compound	symmetry	case	method	remark	result	experiment
RuCo2NiSi8	P4/mmm	+1% biaxial strain in the (001) plane	GFN1-xTB (tight binding)	doubtful: it relaxed to a cell whose proportions differ from the given one's by over 8%	energy relative to the unstrained structure 0.344 meV/atom; average in-plane normal stress (+ tensile, − compressive) 0.406 GPa	-
Al1 I1 Se1	#12	-	r2SCAN+D3(BJ)	-	lowest optical-branch frequency at the BZ center (negative for an imaginary mode) 32.86 cm⁻¹	-
Ga2 Ge1	#12	-	DFT (PBEsol)	doubtful: the cells may differ in a second way, such as a distortion that only some of them made, so their differences needn't come from the stated change	enthalpy of formation 0.10 eV per atom	-
Au1 Cl1 Cs2	#225	-	PET-OMat-S (machine-learned potential)	-	polycrystalline longitudinal elastic wave velocity vl 1.954 km s⁻¹; transverse acoustic velocity vT in polycrystalline form 1.082 km s⁻¹; Debye temperature derived from elastic moduli 104.9 K	-
Ge4 S1 Se1 Te2	#160	-	DFT (PBEsol)	doubtful: the gap is so narrow that the bands may be crossed or inverted	computed band gap 0.13 eV	-
Au1 Nd2 Si2 Zn1	#187	at 2 GPa	PBEsol+U	-	average DOS within approximately ±0.2 eV of the Fermi level 0.631 states/eV per atom; spin polarisation near the Fermi level 11.05 %; highest spin moment of any atom 2.958 μ_B	-
As4 B1 Ga1 Sb2	#156	-	HSE06 hybrid DFT	without LO-TO splitting	highest-frequency Γ mode without LO–TO splitting 546 cm⁻¹	-
Sn2TaSe4Te2	C2/m	-	r2SCAN+D3(BJ)	-	average DOS within approximately ±0.2 eV of the Fermi level 0.314 states/eV per atom	-
θ-Al₂O₃	#12	-0.5% uniaxial strain along [010]	r2SCAN meta-GGA	-	static dielectric constant κ 8.3	unstrained Al2O3 (α, R-3c): static permittivity = 10 (ceramic)
Al1 B2 Ga2 Sb5	#160	-	r2SCAN meta-GGA	-	enthalpy of formation 0.14 eV per atom	-
Ru1 V4 W1	#65	-1% biaxial strain in the (001) plane	PET-MAD-S 1.6 (machine-learned potential)	without LO-TO splitting	highest-frequency Γ mode without LO–TO splitting 342 cm⁻¹	-
Pd3Zn	Pm-3m	+0.75% biaxial strain in the (001) plane	PET-OMAD-S (machine-learned potential)	without LO-TO splitting	highest-frequency Γ mode without LO–TO splitting 228 cm⁻¹	-
Al1 Ga1 O4 Zn1	#160	-	r2SCAN meta-GGA	-	volume 10.3 Å³ per atom	-
Hf2 N1 Sc1	#65	-	DFT (PBEsol)	-	lowest optical-branch frequency at the BZ center (negative for an imaginary mode) 115.5 cm⁻¹; λep 0.374; average distance an electron travels between collisions at room temperature 5.355 nm	-
O6 Sr1 Ta2	#12	-	Hartree-Fock	-	volume 15.1 Å³ per atom	O6 Sr1 Ta2 (Pnma): volume = 13.12 Å³/atom (diffraction)
Br1 I2	#5	+3% uniaxial strain along [010], other dimensions held	rVV10	-	lowest optical-branch frequency at the BZ center (negative for an imaginary mode) 25.13 cm⁻¹	-
Sc3Ru2Tl	P4/mmm	-	r2SCAN meta-GGA	-	average DOS within approximately ±0.4 eV of the Fermi level 0.424 states/eV per atom	-
Cd4 S1 Se2 Te1	#115	-	PBEsol+D3(BJ)-ATM	-	elastic tensor component C13 49.80 GPa; elastic tensor component C33 63.29 GPa; elastic tensor component C44 20.72 GPa; Voigt-Reuss-Hill Poisson ratio ν_VRH 0.380; polycrystalline longitudinal elastic wave velocity vl 3.616 km s⁻¹; transverse acoustic velocity vT in polycrystalline form 1.594 km s⁻¹	-
Ag1 Zr3	#139	-	r2SCAN meta-GGA	-	crystal density 7.441 g/cm3; avg. NN distance rNN 3.044 angstrom; cell parameter a 4.305 angstrom; lattice parameter c 9.190 angstrom; average Ag-site bond length (12 nearest neighbors) 3.113 angstrom	-
Hf2 In1 N1	#160	-	PET-OMAD-S (machine-learned potential)	-	modulus of rigidity (Hill average) 71.71 GPa; VRH-averaged elastic modulus E 183.7 GPa; elastic tensor component C11 234.6 GPa; elastic tensor component C12 77.65 GPa; elastic tensor component C13 101.0 GPa; elastic tensor component C33 229.0 GPa	-
C4 Mo2 Nb1 Ti1	#25	-	optPBE-vdW	-	average DOS within approximately ±0.2 eV of the Fermi level 0.449 states/eV per atom	-
NaLi2Sb	Fm-3m	-	r2SCAN meta-GGA	-	cell parameter a 6.802 angstrom; crystal density 3.348 g/cm3; avg. NN distance rNN 2.945 angstrom	-
Hf2 N1 Ti1	#194	-	HSE12s	-	volume 16.2 Å³ per atom	-
S3 Sn2	#12	-	r2SCAN+rVV10	-	volume 23.1 Å³ per atom	S3 Sn2 (Pnma): volume = 23.28 Å³/atom (diffraction)